Simulation summary

rVV10 run on UB12 (Fm-3m, no. 225) (remark: doubtful: it includes the strain energy of another functional's geometry) finished: formation enthalpy = -0.27 eV per atom; vs experimental value: formation enthalpy = -433.2 kJ/mol (298 K)
LAK run on Mn2FeGeN (I4/mcm, no. 140) (remark: doubtful: a missing or small moment may come from starting with too little spin, or none) finished: electronic density of states near the Fermi level (within about 0.4 eV) = 0.680 states/eV per atom
r2SCAN run on CuGaCr4S8 (F-43m) (remark: not the ground state) finished: largest atomic spin magnetic moment = 2.886 Bohr magnetons; vs experimental value: ordered moment = 2.47 μB (for Cr, 2 K, powder neutron diffraction)
SCAN+rVV10 run on Ca3STe2 (P-3m1, no. 164), (11-20) slab, 8.6 Å thick (remark: doubtful: it includes the strain energy of another functional's geometry) finished: surface energy = 0.78 J/m2
LDA run on Ba2Sr7 (P-3m1, no. 164), V_Ba^{×} center, 36-atom host supercell finished: electronic density of states near the Fermi level (within about 0.4 eV) = 1.132 states/eV per atom
PBEsol+SOC run on La2CrAl3 (P63/mmc, no. 194), (10-10) slab, 4.9 Å thick (remark: doubtful: it includes the strain energy of another functional's geometry) finished: surface energy = 1.10 J/m2
LDA run on Y2CuAs2, (11-20) film, about 8 Å thick (on the ordered crystal's own axes), with Ag for the outermost Cu finished: electronic density of states near the Fermi level (within about 0.2 eV) = 0.482 states/eV per atom
PET-OMat-S (machine-learned potential) run on UFeSi (Pnma), neutral Fe-on-Si antisite, 24-atom cell, from the pure elements finished: E_f = 1.90 eV
B3LYP+SOC run on B3 AlP finished: volume = 21.0 A^3/atom
HSE06 run on Cd5Zn3SSe7 (R3m, no. 160), V_Zn^{×} center (site 3 of 3), 48-atom host supercell finished: computed E_LUMO − E_HOMO = 0.000 eV
r2SCAN run on Al2SnTe (I-42d, no. 122), Sb_Sn center, on 1 of 8 sublattice sites finished: length of lattice vector a = 6.254 angstrom, c lattice constant = 12.40 angstrom, average distance from the dopant site to its 4 nearest neighbors = 2.681 angstrom, relative variation of the volume per atom = 0.078 %
r2SCAN+SOC run on La3Au2Ag3 (P31m), Li substituting for Au, 1 in 6 (remark: doubtful: it includes the strain energy of another functional's geometry) finished: substitution energy = 1.96 eV
PBEsol+DMFT run on Sc3RuPt2 (P4/mmm), (110) surface, 9.3 Å film finished: largest lasting magnetic moment of any d shell in the paramagnetic regime = 0.067 Bohr magnetons, maximum instantaneous local moment of a d shell = 1.441 Bohr magnetons, quasiparticle mass enhancement = 1.042
HSE06 run on TiRhAs (F-43m, no. 216), (1 1 0) slab, 8.2 Å thick finished: CBM depth below vacuum = 3.75 eV
r2SCAN run on tetragonal SrTiO3 (I4/mcm, no. 140) finished: volume = 12.0 A^3/atom; vs experimental value: volume = 11.84 Å³/atom (diffraction)
r2SCAN run on Pd10CdNi (C2/m, no. 12) finished: net magnetic moment μ = 0.30 μB/atom